DFT results

r²SCAN gives V₂B₃ (space group Cmcm) ((001) biaxial strain, ε = +2%) (remark: without LO-TO splitting) a top zone-centre optical mode of 920 cm-1.
MACE-MPA-0 (machine-learned potential) gives Ta₂Hf₃Sc (space group P-62m) (remark: without LO-TO splitting) a top zone-centre optical mode of 142 cm-1.
HSE predicts that AlWNbTi (space group P4mm) (P = 7.5 GPa) (remark: without LO-TO splitting) has a top zone-centre optical mode of 336 cm-1.
GGA-PBEsol predicts that HgCd₄S₄Te (space group Imm2) ((001) biaxial strain, ε = +1%) (remark: without LO-TO splitting) has a top zone-centre optical mode of 270 cm-1.
Stillinger-Weber (force field) gives HgTe (space group F-43m) (+2% uniaxial strain along [111], other dimensions held) (remark: without LO-TO splitting) a top zone-centre optical mode of 168 cm-1. As measured, HgTe (zinc blende, F-43m) has a highest zone-centre phonon of 116 cm⁻¹ (film, 1.5 K, resonant Raman scattering).
r²SCAN predicts that Ga₅PAsSb₃ (space group R3m) (uniaxial [11-20] strain of +0.5%) (remark: without LO-TO splitting) has a top zone-centre optical mode of 345 cm-1.
GGA-PBEsol predicts that GaPd₂Mg (space group Fm-3m) (remark: without LO-TO splitting) has a top zone-centre optical mode of 289 cm-1.
optB88-vdW predicts that Mn₂CaO₈ (space group P-3m1) (remark: without LO-TO splitting) has a top zone-centre optical mode of 981 cm-1.
r²SCAN predicts that Ga₂HgSc₃ (space group P4/mmm) (remark: without LO-TO splitting) has a top zone-centre optical mode of 225 cm-1.
GGA-PBEsol gives Al₃Ru₂Cd (space group P4/mmm) (remark: without LO-TO splitting) a top zone-centre optical mode of 412 cm-1.
r²SCAN gives Pt₂Zr₃Hf (space group P4mm) (remark: without LO-TO splitting) a top zone-centre optical mode of 227 cm-1.
DFT-LDA gives ZnPdRhCd (space group F-43m) (at the lattice parameters of MgRhPdZn) (remark: without LO-TO splitting) a top zone-centre optical mode of 239 cm-1.
DFT-LDA gives Tl3TaTe4 (space group I-43m) (remark: without LO-TO splitting) a top zone-centre optical mode of 223 cm-1.
GGA-PBEsol gives Cd2SnGeP4 (space group I-4) (remark: without LO-TO splitting) a top zone-centre optical mode of 361 cm-1.
SevenNet-l3i5 (machine-learned potential) gives SnTl2Se2O8 (space group R-3m) (remark: without LO-TO splitting) a top zone-centre optical mode of 824 cm-1.
non-SCC DFTB (tight binding) gives 27R-SiC (uniaxial [1-100] strain of -3%) (remark: without LO-TO splitting) a top zone-centre optical mode of 893 cm-1. When unstrained SiC (3-layer polytype, F-43m) is measured, the highest zone-centre phonon is 795 cm⁻¹ (Raman).
PET-OMat-S+D3(BJ) (machine-learned potential) gives PtSSe (space group C2/m) ((100) biaxial strain, ε_∥ = +2.4%, ε_⊥ = 0) (remark: without LO-TO splitting) a top zone-centre optical mode of 316 cm-1.
GGA-PBEsol gives TiAs (space group P-6m2) ((0001) biaxial strain, ε = -2%) (remark: without LO-TO splitting) a top zone-centre optical mode of 296 cm-1.
BLYP predicts that antifluorite Mg₂C ((001) biaxial strain, ε = +1.5%) (remark: without LO-TO splitting) has a top zone-centre optical mode of 360 cm-1.
HSE gives TiMgO₃ (space group Pnma) (at the lattice parameters of MgSiO₃) (remark: without LO-TO splitting) a top zone-centre optical mode of 987 cm-1. As measured, unstrained TiMgO3 (R-3) has a highest zone-centre phonon of 714 cm⁻¹ (powder, 293 K, Raman spectroscopy).
MACE-MPA-0 (machine-learned potential) gives AgTa₂ (space group P4/nmm) (at the lattice parameters of Ta₂Pd) (remark: without LO-TO splitting) a top zone-centre optical mode of 161 cm-1.
GGA-PBEsol gives B₂NP (space group P3m1) ((10-10) biaxial strain, ε = +3%) (remark: without LO-TO splitting) a top zone-centre optical mode of 889 cm-1.
GGA-PBEsol gives Zn₄MgSe₂Te₃ (space group R3m) (uniaxial [1-100] strain of +2%) (remark: without LO-TO splitting) a top zone-centre optical mode of 298 cm-1.
PET-MAD-S 1.6 (machine-learned potential) gives Cs2SeI4 (space group I4/mmm) (on the lattice of Cs2TeI4) (remark: without LO-TO splitting) a top zone-centre optical mode of 135 cm-1.